Na2CdGe2Se6 (Cc): calculated and measured properties

### Volume
| source | value | notes |
|---|---|---|
| optB86b-vdW | 27.48 Å³/atom | calculated |
| SCAN | 27.59 Å³/atom | calculated |
| vdW-DF2 | 30.4 Å³/atom | calculated |
| GGA-PBE | 29.08 Å³/atom | calculated |
| BEEF-vdW | 29.32 Å³/atom | calculated |
| PBE0 | 28.36 Å³/atom | calculated |
| r²SCAN0 | 27.72 Å³/atom | calculated |
| GGA-PBEsol | 27.22 Å³/atom | calculated |
| AM05 | 28.28 Å³/atom | calculated |
| vdW-DF3-opt2 | 27.35 Å³/atom | calculated |
| DFT-LDA | 25.78 Å³/atom | calculated |
| r²SCAN | 27.95 Å³/atom | calculated |
| HSE | 28.45 Å³/atom | calculated |
| revTPSS | 28.12 Å³/atom | calculated |
| expt. | 27.11 Å³/atom | 296 K, diffraction |